| compound | space group | case | theory | remark | result | experiment |
|---|---|---|---|---|---|---|
| CsBiO2 | C2/c | on the lattice of RbBiO2 | r²SCAN | without LO-TO splitting | highest-frequency Γ mode without LO–TO splitting 561 cm^-1 | - |
| Co₂BeO₃ | #44 | (001)-plane biaxial strain: -1% | GGA-PBE | - | cell volume per atom 9.6 Å3/atom | - |
| NaBaP₆ | #8 | [001], [010] shear strain component = +3.38% | r2SCAN+D3(BJ) | - | DOS within ~0.2 eV of EF 0.184 states/eV per atom | - |
| LuCaB₆C₆ | #160 | - | PET-OMat-S (machine-learned potential) | doubtful: it relaxed to a cell whose proportions differ from the given one's by over 8% | shear modulus (VRH average) 19.33 GPa; E_VRH 55.43 GPa; elastic constant C11 224.0 GPa; elastic constant C12 177.7 GPa; elastic constant C13 147.1 GPa; elastic constant C33 125.2 GPa | - |
| WSeTe | - | 2D sheet, uniaxial strain εxx = +1.5%, x ∥ shortest lattice vector | GGA-PBE | - | resulting in-plane strain in the transverse direction -0.463 % | - |
| B2 CoAl | Pm-3m | - | MACE-MPA-0 (machine-learned potential) | without LO-TO splitting | highest-frequency Γ mode without LO–TO splitting 289 cm^-1 | - |
| Mg5Zn2O7 | R-3m | -1.5% uniaxial strain along [11-20] | GGA-PBEsol | - | lattice parameter c 51.30 angstrom; D_calc 4.609 g/cm^3; mean NN distance 2.092 angstrom; minimum first-shell coordination distance d_min of Mg 2.083 angstrom; maximum first-shell Mg–neighbour separation r_max 2.124 angstrom; average Poisson strain 0.350 % | - |
| diamond (carbon) | - | - | r2SCAN+D3(BJ)-ATM | - | cell volume per atom 5.6 Å3/atom | volume 5.67 Å³/atom (313 K, diffraction) |
| AlTlLa₂O₆ | #123 | - | GGA-PBE | - | ΔEf -2.35 eV per atom | - |
| Sn₂Cu₃Ag₃ | #6 | - | SevenNet-0 (machine-learned potential) | - | min. optical phonon freq. at Γ (imag. as negative) 45.07 cm^-1 | - |
| Zn₂TeSe | #115 | (100)-plane biaxial strain: +0.5% | Stillinger-Weber (force field) | - | cell volume per atom 25.8 Å3/atom | - |
| WMoSe4 | - | sheet | PET-OMAD-S (machine-learned potential) | - | ΔEf -0.65 eV per atom | - |